[DFT (r2SCAN)] corundum-type V2O3 (space group R-3c), -3.6% biaxial strain in the (10-10) plane, other dimensions held: mean density of states in a window of roughly ±0.2 eV centred on E_F = 0.412 states/eV per atom, spin polarization near the Fermi level = 99.76 %, highest spin moment of any atom = 1.606 μB, ΔE vs. the undeformed cell = 40.90 meV atom⁻¹, ⟨σ_∥⟩ (tension positive) = -20.39 GPa; vs experimental value: unstrained V2O3 (R-3c): ordered moment 1.2 μB (for V)
[WC] platinum (Pt) (space group #225), [001] axis strained uniaxially by +1%: mean density of states in a window of roughly ±0.2 eV centred on E_F = 1.813 states/eV per atom, mean Fermi velocity ⟨v_F⟩ = 4.249 10⁵ m/s, free-carrier plasma energy averaged over all directions = 8.769 eV, intraband plasma energy for polarisation parallel to the basal plane = 8.766 eV, ħω_p,c = 8.774 eV, ⟨ρλ⟩ (orientational average) = 3.470 10⁻¹⁶ Ω m²; vs experimental value: unstrained Pt (Fm-3m): plasma energy 5.1 eV, plasma energy 5.15 eV (Drude fit by eye to infrared optical constants), plasma energy 6.6 eV (300 K, infrared Drude fit)
[hybrid DFT (HSE06)] AgAuSn8 (space group C222): mean density of states in a window of roughly ±0.2 eV centred on E_F = 0.406 states/eV per atom
[rev-vdW-DF2] dinickel boride (Ni₂B) (space group #140), under biaxial strain of +1% in the (001) plane: mean density of states in a window of roughly ±0.2 eV centred on E_F = 0.638 states/eV per atom
[r2SCAN+SOC] AlGa₄N₂Sb₃ (space group #160): mean density of states in a window of roughly ±0.2 eV centred on E_F = 0.196 states/eV per atom
[optB88-vdW] CuIr (space group #166): mean density of states in a window of roughly ±0.2 eV centred on E_F = 1.228 states/eV per atom, mean Fermi velocity ⟨v_F⟩ = 3.554 10⁵ m/s, free-carrier plasma energy averaged over all directions = 6.799 eV, intraband plasma energy for polarisation parallel to the basal plane = 7.452 eV, ħω_p,c = 5.253 eV, ⟨ρλ⟩ (orientational average) = 5.522 10⁻¹⁶ Ω m²
[BEEF-vdW] PdPtTa₂ (space group #38), keeping the Zr₂PtPd lattice: mean density of states in a window of roughly ±0.2 eV centred on E_F = 1.256 states/eV per atom, mean Fermi velocity ⟨v_F⟩ = 2.238 10⁵ m/s
[DFT (r2SCAN)] NbTa2C2 (space group R-3m): mean density of states in a window of roughly ±0.2 eV centred on E_F = 0.300 states/eV per atom, free-carrier plasma energy averaged over all directions = 5.233 eV, intraband plasma energy for polarisation parallel to the basal plane = 4.608 eV, ħω_p,c = 6.299 eV, ⟨ρλ⟩ (orientational average) = 13.04 10⁻¹⁶ Ω m², basal-plane ρλ = 16.00 10⁻¹⁶ Ω m²